First-principles data

We ran DFT-HSE06 on the (112̄0) facet of rhombohedral TiV₂C₂ [R3̄m, No. 166] (8.8 Å film) and found that its density of states within about 0.2 eV of the Fermi energy is 0.372 states/eV per atom.

We ran DFT-PBEsol on W substituting for Nb (site 2 of 2) in Nb2C [Pnma] (1 in 16) and found that its ΔE_sub is 0.42 eV.

We ran DFT-HSE06 on hexagonal gallium monophosphide and found that its calculated maximum gap around the Fermi energy is 2.166 eV and its calculated HOMO-LUMO gap is 2.166 eV. Measurements on GaP (P63mc) find a band gap of 2.19 eV (nanostructure, film, 10 K, photoluminescence excitation).

We ran r²SCAN+SOC on the (110) surface of IrRhAl2 [Fm-3m] (8.4 Å film) and found that its work function Φ is 5.01 eV.

We ran TM on the (112̄0) facet of hexagonal KYO₂ [P6₃/mmc, No. 194] (5.1 Å film) and found that its E_vac − E_CBM is 1.42 eV.

We ran HSE12s on vanadium on the Ta site (site 2 of 2) in 6R-tantalum disulphide (1 in 8) and found that its maximum local spin moment is 1.971 μ_B.

We ran r²SCAN+SOC on the (0001) facet of rhombohedral Pd₃AuSb₈ [R3̄, No. 148] (3.8 Å film) and found that its work function Φ is 4.30 eV.

We ran DFT-PBEsol on the (010) facet of orthorhombic BaSr₂FeO₅ [Immm, No. 71] (5.8 Å film) and found that its surface energy is 1.23 J m-2.

When neutral v_Ru in hexagonal MgRuAs [P6̄2m, No. 189] (54-atom cell, from the pure elements) is calculated with SevenNet-l3i5 (machine-learned potential) (remark: doubtful: it relaxed to a cell whose proportions differ from the given one's by over 8%), the energy of formation is 0.48 eV.

When BaPdSeS [P21/m] is calculated with DFT-PBEsol, the formation enthalpy is -1.23 eV/atom.

When the (100) facet of monoclinic CsAuClF₂ [C2/m, No. 12] (9.4 Å film) is calculated with DFT-HSE06, the calculated E_g (direct) is 2.814 eV.

We ran r²SCAN+D3(BJ)-ATM on the (100) facet of tetragonal Ag₃Cu [P4/nmm, No. 129] (8.5 Å film) and found that its work function Φ is 4.23 eV.

We ran PET-OMAD-S (machine-learned potential) on the (110) facet of tetragonal ordered Ba₀.₇₅Ca₀.₂₅ [P4/mmm, No. 123] (13.5 Å film) and found that its surface energy is 0.25 J m-2.

When neutral In_Nb in tetragonal Ti₂NbIn [P4/mmm, No. 123] (32-atom cell) is calculated with DFT-HSE06, the density of states within about 0.4 eV of the Fermi energy is 0.680 states/eV per atom.

We ran DFT-r2SCAN on neutral v_Li in orthorhombic ordered K₀.₅Li₀.₅Br [Cmcm, No. 63] (32-atom cell, from the pure elements) and found that its energy of formation is 4.60 eV.

We ran EV93 on Cr_Ni in rhombohedral Ba₃NiO₄ [R3̄c, No. 167] (1 in 4) and found that its total spin moment per cell is 8.005 μ_B and its maximum local spin moment is 1.972 μ_B.

We ran r²SCAN0 on Ge_O in rhombohedral Ca₄IrO₆ [R3̄c, No. 167] (1 in 24) (remark: doubtful) and found that its calculated maximum gap around the Fermi energy is 1.943 eV.

We ran DFT-PBEsol on Fe substituting for Ti in Ti3Sn [Pm-3m] (1 in 24) and found that its ΔE_sub is 0.60 eV.

When neutral v_Ag in tetragonal CaAgZnSi₂ [I4̄m2, No. 119] (25-atom cell, from the pure elements) is calculated with DFT (LDA) (remark: doubtful: it includes the strain energy of another functional's geometry), the energy of formation is 1.18 eV.

We ran DFT-HSE06 on Se_Bi in orthorhombic Hf₂Ni₂GaBi [Fdd2, No. 43] (1 in 4) (remark: doubtful: it includes the strain energy of another functional's geometry) and found that its ΔE_sub is -0.44 eV.

When P_S (next to 5 Pb and 1 Sn) in monoclinic Pb₃Sn₂S₃Te₂ [Cm, No. 8] (1 in 9) is calculated with PET-OMat-S (machine-learned potential), the ΔE_sub is 1.31 eV.

When orthorhombic CaAuIn₂ [Cmcm, No. 63] is calculated with DFT-PBEsol, the cell volume per atom is 23.1 Å^3/atom. In the lab, it shows a volume of 23.29 Å³/atom (diffraction).

We ran DFT-PBEsol on monoclinic Mg₄AgAu₅InHg [P2/m, No. 10] and found that its formation enthalpy is -0.41 eV/atom.

We ran DFT-PBEsol on neutral v_In (next to 4 P) in monoclinic In₂Ga₄P₅Sb [Cm, No. 8] (36-atom cell) and found that its average displacement of first-nearest-neighbor atoms away from the defect site is -0.239 Å and its largest displacement magnitude among host-lattice atoms is 0.334 Å.

When rhombohedral PdAu₂ [R3̄m, No. 166] is calculated with DFT-r2SCAN, the density of states within about 0.2 eV of the Fermi energy is 0.407 states/eV per atom.

When a neutral Sn-on-P antisite in Sr4SnP [P4/mmm] (24-atom cell) is calculated with DFT-HSE06, the density of states within about 0.4 eV of the Fermi energy is 0.335 states/eV per atom.

We ran PET-OMat-S+D3(BJ) (machine-learned potential) on Sr substituting for Rb (site 3 of 3) in Rb3KZn2Sn2 [Pm] (1 in 12) and found that its ΔE_sub is -0.23 eV.

When neutral v_Hf in tetragonal HfTiGe [P4/nmm, No. 129] (24-atom cell, from the pure elements) is calculated with r²SCAN-L (remark: doubtful: it includes the strain energy of another functional's geometry), the energy of formation is 3.62 eV.

When the (112̄0) facet of rhombohedral SrAu₃ [R3̄m, No. 166] (9.3 Å film) is calculated with DFT-PBEsol, the density of states within about 0.2 eV of the Fermi energy is 0.290 states/eV per atom.

We ran optPBE-vdW on neutral Nᵢ in tetragonal Pt₅TlP [P4/mmm, No. 123] (28-atom cell) and found that its density of states within about 0.4 eV of the Fermi energy is 0.331 states/eV per atom.

We ran DFT-r2SCAN on monoclinic ordered MgS₀.₂Te₀.₄Se₀.₄ [Cm, No. 8] and found that its cell volume per atom is 28.1 Å^3/atom.

When tetragonal ordered MgSe₀.₂₅S₀.₂₅Te₀.₅ [I4̄, No. 82] is calculated with DFT-HSE06, the calculated band gap E_g is 3.26 eV.